| crystal | symmetry | case | theory | remark | result | observed |
|---|---|---|---|---|---|---|
| wolframite-type magnesium molybdate | - | - | evGW0 | - | calculated band gap 4.84 eV | MgMoO4 (C2/m): optical gap = 4.97 eV (the energy at which the edge's Urbach tails converge, from 100 to 500 K, by optical absorption, on a single crystal) |
| orthorhombic Fe5Co6Ge(011) | No. 71 | - | r2SCAN | - | work function 4.34 eV | - |
| tetragonal CaAg6Si2 | No. 123 | - | PBEsol | - | net moment 0.00 μB/atom | - |
| orthorhombic ThOsB4(010) | No. 65 | - | r2SCAN+rVV10 | - | work function 3.04 eV | - |
| tetragonal CaNd2Te4 | No. 122 | - | r2SCAN+rVV10 | - | volume 30.9 Å³/atom | - |
| hexagonal Zr2VAl3 | No. 194 | - | r2SCAN | - | largest atomic moment 2.17 μB; magnetisation 0.22 T; size of the spin polarisation at Fermi level 53 %; lead of parallel spins over the best other order 185 meV per magnetic atom | - |
| hexagonal Zn2Ti3O8 | No. 186 | - | r2SCAN | - | volume 10.9 Å³/atom | - |
| InTaO4 | C2/c | - | r2SCAN | - | static permittivity 26.4 | - |
| NiAs-type CuSn | P63/mmc | (11-22) surface | r2SCAN | on (11−22), N next to Sn, H to Cu | barrier to splitting adsorbed NH3 in r2SCAN 1.72 eV; barrier to splitting gaseous NH3 in r2SCAN 1.05 eV; energy of NH3's fragments side by side in r2SCAN 0.56 eV; transition-state energy for splitting NH3 in r2SCAN 1.052 eV | - |
| ScPtZn2 | Pmmn | (100) surface | r2SCAN | - | work function 4.29 eV | - |
| MgHgCd2Se4 | I-42m | - | DD-r2SCANH with spin-orbit coupling | - | excess of the least direct gap over the band gap by DD-r2SCANH 0.00 eV | - |
| hexagonal AlTi4N3 | No. 194 | - | r2SCAN | - | bulk modulus 213 GPa | bulk modulus = 216 GPa (powder, synchrotron X-ray diffraction in a diamond anvil cell to 55 GPa) |